formula	symmetry	case	lab value	method	remark	result
HfGeS4	Cmmm	external pressure of 1 GPa	-	DFT (PBEsol)	-	density of states within about 0.2 eV of the Fermi energy 0.170 states/eV per atom
AlYSc2N4	Cm	-	-	r2SCAN+D3(BJ)-ATM	-	ΔE_f -1.85 eV per atom
NiPtCoFe	Pmmm	uniaxial ε_[010] = -1.5%, ε_⊥ = 0	-	DFT (PBEsol)	doubtful	E(ε) − E(0) 2.923 meV per atom
rutile SnO2	P42/mnm	-	band gap 3.6 eV (0 K)	HSE06@PBE	-	theoretical direct band gap 2.716 eV
ordered Sn0.5Si0.5O2	P2	keeping the TiSiO4 lattice	-	hybrid DFT (HSE06)	-	theoretical energy gap 4.62 eV
PbSnSi2Ge4	I-4	+2% equibiaxial strain in (001)	-	DFT (r2SCAN)	-	E(ε) − E(0) 6.641 meV per atom; mean biaxial stress (tension positive) 2.067 GPa
ordered Cd0.25Zn0.75S0.75Se0.25	Cm	+0.8% equibiaxial strain in (001)	-	DFT (PBE)	-	conduction-band effective mass 0.14 m_0
ordered Ge0.25Si0.75O2	P-4	+2.4% equibiaxial strain in (001)	-	PET-OMat-S (machine-learned potential)	-	mean atomic volume 16.2 Å³/atom
InSc5N6	P2/m	uniaxial ε_[010] = +2%, ε_⊥ = 0	-	PBEsol0	-	theoretical direct band gap 2.167 eV
AlGa2BAs4	Pmm2	-	-	r2SCAN+D3(BJ)	doubtful	hole effective mass (harmonic mean over directions) 0.807 m_0
CuO (copper(II) oxide)	P4_2/mmc	+1.5% equibiaxial strain in (001)	unstrained CuO (C2/c): volume 10.11 Å³/atom (diffraction)	MACE-MPA-0 (machine-learned potential)	-	mean atomic volume 11.4 Å³/atom
monoclinic indium digermanate	-	uniaxial ε_[001] = +1%, ε_⊥ = 0	unstrained In2Ge2O7 (C2/m): band gap 4.43 eV	HSE06@PBE	-	theoretical direct band gap 3.683 eV
Y4Sb2S3	P-43m	-	-	PET-OMat-S+D3(BJ) (machine-learned potential)	-	mean atomic volume 32.9 Å³/atom
GaTi6Sb	P-6m2	external pressure of 2.5 GPa	-	PET-OMat-S (machine-learned potential)	-	mean atomic volume 16.8 Å³/atom
ZrO2	I4/m	-	ZrO2 (P21/c): volume 11.70 Å³/atom (diffraction)	DFT (PBEsol)	-	mean atomic volume 14.2 Å³/atom
ordered PbHgS0.5Se1.5	Pm	-	-	PET-OMat-S (machine-learned potential)	-	min. optical phonon freq. at Γ (imag. as negative) 25.80 cm^-1